DFT results

formula	symmetry	case	functional	average volume per atom [Å³/atom]	lab value
C₃H₃IN₂O₃	P2₁/m	-	rVV10	12.7	-
MgLuCu₂	Fm-3m	-	DFT-PBEsol	16.8	-
Sc₄AsSe₃	Cmmm	uniaxially strained by +3% along [010]	DFT-PBEsol	20.2	-
C₄H₄N₈	P2₁/c	at p = 0.5 GPa	PET-MAD-S 1.6+D3(BJ) (machine-learned potential)	9.7	C4H4N8 (P21/c) at ambient pressure: volume 10.18 Å³/atom (100 K, diffraction)
titanium nitride bromide (TiNBr)	R-3m	-	DFT (LDA)	15.4	TiNBr (Pmmn): volume 18.26 Å³/atom (diffraction)
Li2Se2SbPS2	Pm	-	DFT-PBEsol	20.6	-
MnRuSe₂	P-4m2	-	DFT (LDA)	18.8	-
yttrium disilicide (YSi₂)	P6/mmm	uniaxially strained by +1% along [0001]	DFT-PBEsol	18.7	unstrained YSi2 (P6/mmm): volume 17.53 Å³/atom (diffraction)
C₆H₆Cl₂N₂O	P-1	-	r2SCAN+D3(BJ)-ATM	11.2	-
Hf₃Ge₂	P4/mbm	biaxial ε_∥ = -1.2%, (001) plane	DFT-r2SCAN	18.5	-
hexagonal tungsten mononitride	P-6m2	uniaxially strained by +3% along [0001]	DFT (LDA)	10.0	unstrained WN (P-6m2): volume 10.23 Å³/atom (diffraction)
TeAsBr	P3m1	-	r2SCAN+rVV10	28.7	-
Na₂CuSbS₄	Pmm2	-	DFT-r2SCAN	25.0	-
Ru₂CoAl	P4/mmm	-	DFT (LDA)	12.2	-
LiFe₃C	Pm-3m	-	SevenNet-l3i5 (machine-learned potential)	10.7	-
Fe₄Zr₅Si₃	C2	-	DFT-PBEsol	17.6	-
MgZn₅Se₂Te₄	P3m1	-	DFT-PBEsol	26.8	-
Ta₄Ir₅Sb₅	I-4	-	DFT-HSE06	20.8	-
SnWS₃Se	R3m	-	HSE06+D3(BJ)	19.5	-
C₁₆H₂₀S₂	P-1	-	r2SCAN+D3(BJ)	9.1	-
Ga₅P₂As₂Sb	C2	-	MACE-MPA-0 (machine-learned potential)	23.5	-
WMoRuNi	Pmm2	uniaxially strained by -1.6% along [010]	DFT-PBEsol	13.6	-
Pd3S	Cmcm	-	HISS	15.6	-
Rb2CaSe2O8	R-3m	-2.25% biaxial strain in the (0001) plane	DFT-r2SCAN	15.2	-
Ga₇P₂As₃Sb₂	Cm	at p = 0.5 GPa	DFT-PBEsol	23.3	-
CaCuO₂	Cmmm	uniaxially strained by +1.5% along [001]	DFT-PBEsol	11.7	-
Ag2GeSiTe4	Fmm2	-	DFT-HSE06	30.9	-
MgSb₂	Cmce	-	DFT-PBEsol	27.8	-
Ti₂IrRh₅	I4/mmm	-	DFT-r2SCAN	14.1	-
CoIn₈	P-62m	-	DFT-PBEsol	22.8	-
Ti₅In₂Sn	I4/mmm	-	DFT-r2SCAN	18.5	-
W₂Mo₄AlGa	P-1	atomic ordering with Pmmm symmetry	DFT-PBEsol	15.0	-